Calculated properties

TM run on Cu3Au-type Pt3Sn finished: electronic DOS in a window of about ±0.4 eV centered on the Fermi energy = 0.338 states/eV per atom
v2-sregTM run on FeIr5 in Cmmm, orthorhombic, uniaxial [100] strain of +1.2% finished: electronic DOS in a window of about ±0.4 eV centered on the Fermi energy = 1.012 states/eV per atom, max. atomic spin moment ms = 2.819 Bohr magnetons
HSE run on IrMn2Rh3Ta2 in Fmmm, orthorhombic (remark: doubtful: it relaxed to a cell whose proportions differ from the given one's by over 8%) finished: electronic DOS in a window of about ±0.4 eV centered on the Fermi energy = 0.329 states/eV per atom, spin polarization P close to the Fermi level = -66.14 %, highest Gamma-point phonon wavenumber of the calculated cell = 259.2 cm-1, max. atomic spin moment ms = 4.148 Bohr magnetons, ΔE_mix vs. P4/mmm TaMnIr2 and P4/mmm TaMnRh2 = -7.428 meV/atom
GGA-PBEsol run on 9R-BaRuO3 in R-3m, -0.8% uniaxial strain along [0001] finished: electronic DOS in a window of about ±0.4 eV centered on the Fermi energy = 0.594 states/eV per atom, energy relative to the unstrained structure = 0.589 meV/atom, uniaxial stress σ (positive in tension) = -1.723 GPa
GGA-PBEsol run on BaPdSe in Cmcm, orthorhombic finished: electronic DOS in a window of about ±0.4 eV centered on the Fermi energy = 0.088 states/eV per atom, highest Gamma-point phonon wavenumber of the calculated cell = 182.2 cm-1
GGA-PBEsol run on STeW in F-43m, cubic finished: electronic DOS in a window of about ±0.4 eV centered on the Fermi energy = 0.631 states/eV per atom
GGA-PBEsol run on fluorite-type H2La finished: electronic DOS in a window of about ±0.4 eV centered on the Fermi energy = 0.311 states/eV per atom, Drude plasma energy ħω_p averaged over directions = 3.932 eV, ⟨ρλ⟩ (orientational average) = 16.83 10⁻¹⁶ Ω m² [measured: H2La (Fm-3m): plasma energy 3.88 eV (film, ellipsometry)]
GGA-PBEsol run on ordered Hf0.5Ti0.5Sn2 in I422, tetragonal finished: electronic DOS in a window of about ±0.4 eV centered on the Fermi energy = 0.747 states/eV per atom
GGA-PBEsol run on AlFe4GaZr4 in C2/m, monoclinic finished: electronic DOS in a window of about ±0.4 eV centered on the Fermi energy = 0.914 states/eV per atom, Voigt–Reuss–Hill shear modulus = 52.15 GPa, polycrystalline Young's modulus (Hill) = 141.0 GPa, highest Gamma-point phonon wavenumber of the calculated cell = 350.1 cm-1, ΔE_mix vs. Immm Zr2Fe2Al and Immm Zr2Fe2Ga = -0.356 meV/atom, Poisson's ratio (Voigt–Reuss–Hill average) = 0.351
TASK run on Al3Ga2O8 in C2/m, monoclinic, (010) in-plane biaxial strain of +2% finished: electronic DOS in a window of about ±0.4 eV centered on the Fermi energy = 0.414 states/eV per atom
r²SCAN+SOC run on VRh in Cmcm finished: electronic DOS in a window of about ±0.4 eV centered on the Fermi energy = 0.875 states/eV per atom
HSE03+SOC run on ZrW2N3 in R32 finished: electronic DOS in a window of about ±0.4 eV centered on the Fermi energy = 0.309 states/eV per atom
HSEsol+SOC run on Ru3RhSn8 in P422 finished: electronic DOS in a window of about ±0.4 eV centered on the Fermi energy = 0.393 states/eV per atom
HSE run on MoZr2N in C2/m finished: electronic DOS in a window of about ±0.4 eV centered on the Fermi energy = 0.537 states/eV per atom
r²SCAN+D3(BJ)-ATM run on Au5Rh3Ta4 in Cm, monoclinic finished: electronic DOS in a window of about ±0.4 eV centered on the Fermi energy = 0.636 states/eV per atom, ΔE_mix vs. Cmcm TaRh2 and Cmcm TaAu2 = 21.84 meV/atom
GGA-PBEsol run on C2HfSc2 in Immm, orthorhombic finished: electronic DOS in a window of about ±0.4 eV centered on the Fermi energy = 0.445 states/eV per atom
GGA-PBEsol run on AlNTi3 in Pm-3m, cubic finished: electronic DOS in a window of about ±0.4 eV centered on the Fermi energy = 0.984 states/eV per atom, highest Gamma-point phonon wavenumber of the calculated cell = 655.4 cm-1
r²SCAN run on Zr3ScAu4 in I4mm finished: electronic DOS in a window of about ±0.4 eV centered on the Fermi energy = 0.626 states/eV per atom, highest Gamma-point phonon wavenumber of the calculated cell = 233.9 cm-1
TM run on Al2Se6Sr3 in I4/mmm, tetragonal finished: electronic DOS in a window of about ±0.4 eV centered on the Fermi energy = 0.110 states/eV per atom
HSE run on Co2CuAl2 in Cm finished: electronic DOS in a window of about ±0.4 eV centered on the Fermi energy = 0.258 states/eV per atom, spin polarization P close to the Fermi level = -1.61 %, max. atomic spin moment ms = 1.898 Bohr magnetons
r²SCAN run on Ru5Ti in Amm2, orthorhombic finished: electronic DOS in a window of about ±0.4 eV centered on the Fermi energy = 1.077 states/eV per atom, highest Gamma-point phonon wavenumber of the calculated cell = 260.2 cm-1
GGA-PBEsol run on Zr2ZnN in C2/m finished: electronic DOS in a window of about ±0.4 eV centered on the Fermi energy = 0.499 states/eV per atom, highest Gamma-point phonon wavenumber of the calculated cell = 526.0 cm-1
vdW-DF2 run on CrNb3V2 in P2/m, monoclinic finished: electronic DOS in a window of about ±0.4 eV centered on the Fermi energy = 1.540 states/eV per atom
OFR2 run on PbRh10Sn in C2/m, monoclinic finished: electronic DOS in a window of about ±0.4 eV centered on the Fermi energy = 1.220 states/eV per atom
HSE run on Cu3Au-type InPt3 finished: electronic DOS in a window of about ±0.4 eV centered on the Fermi energy = 0.554 states/eV per atom, highest Gamma-point phonon wavenumber of the calculated cell = 188.6 cm-1
HSE06+D3(BJ) run on Sn4Se5S in P2/m finished: electronic DOS in a window of about ±0.4 eV centered on the Fermi energy = 0.282 states/eV per atom, ΔE_mix vs. R-3m Sn2Se3 and R-3m Sn2S3 = 0.921 meV/atom
r²SCAN run on Al9Pt2Sr in P6/mmm, hexagonal, keeping the SrCo2Al9 lattice finished: electronic DOS in a window of about ±0.4 eV centered on the Fermi energy = 0.349 states/eV per atom
rev-vdW-DF2 run on BiSbSc2Se2 in P4mm, tetragonal finished: electronic DOS in a window of about ±0.4 eV centered on the Fermi energy = 0.490 states/eV per atom
HISS run on Sr5CaMg2Ag4 in I4/mmm finished: electronic DOS in a window of about ±0.4 eV centered on the Fermi energy = 0.678 states/eV per atom
GGA-PBEsol run on Au9LiNi2 in P-3m1, trigonal (remark: doubtful: the average over energy may be far from the value at the Fermi level itself, and can even change the other way) finished: electronic DOS in a window of about ±0.4 eV centered on the Fermi energy = 0.617 states/eV per atom
BEEF-vdW run on HfInZr in P63/mmc, hexagonal finished: electronic DOS in a window of about ±0.4 eV centered on the Fermi energy = 1.025 states/eV per atom, highest Gamma-point phonon wavenumber of the calculated cell = 168.0 cm-1, ΔE_mix vs. P63/mmc Zr2In and P63/mmc Hf2In = 4.103 meV/atom
GGA-PBEsol run on Ag3FPo in Pm-3m, cubic finished: electronic DOS in a window of about ±0.4 eV centered on the Fermi energy = 0.199 states/eV per atom